An isolated sheet of rhombohedral SnMgTiTe$_{4}$ (R3m) (1 layer) was studied in LDA, where its magnetic moment equals 0.07 μB per atom.
Within PBE, the (11-20) surface of CoFe (R-3m) (5.1 Å film) is found to have a magnetic moment of 2.24 μB per atom.
bcc Fe (Im-3m) was studied in PBEsol, where its magnetic moment equals 2.11 μB per atom. Measurements on it find a saturation moment per atom of 2.22 μB (magnetization).
The (11-20) surface of FeCoNi (P3m1) (3.7 Å film) was studied in PBEsol, where its magnetic moment equals 1.75 μB per atom.
Within PBEsol, the tetragonal diiron arsenide(100) surface (P4/nmm) (8.9 Å film) is found to have a magnetic moment of 1.29 μB per atom.
Within PBEsol, the tetragonal IrCoAl$_{2}$(110) surface (P4/mmm) (6.2 Å film) is found to have a magnetic moment of 0.00 μB per atom.
orthorhombic dilithium cuprate (Immm) was studied in WC, where its magnetic moment equals 0.00 μB per atom. In experiments on it, the saturation moment per atom is 0.198 μB (single crystal, in a saturating field, 1.45 K, pulsed-field magnetization to 60 T).
the monoclinic CoCu$_{2}$(100) surface (C2/m) (12.2 Å film) was studied in PBEsol, where its magnetic moment equals 0.50 μB per atom.
A (001) slab of TiAu$_{2}$ (about 13 Å thick, with Pd for the outermost Au) was studied in PBEsol (remark: doubtful), where its magnetic moment equals 0.08 μB per atom.
Within PBEsol, NiAs-type manganese monoantimonide (P6$_{3}$/mmc) is found to have a magnetic moment of 1.59 μB per atom. Experimentally, it has a saturation moment per atom of 1.75 μB (0 K).
Within PBEsol, rhombohedral iron palladium (R$\bar{3}$m) is found to have a magnetic moment of 1.60 μB per atom. Experiment gives FePd (alloy, Fm-3m) a saturation moment per atom of 1.685 μB (magnetic induction).
The (010) surface of FeNiB2 (Amm2) (7.3 Å film) was studied in PBE, where its magnetic moment equals 0.35 μB per atom.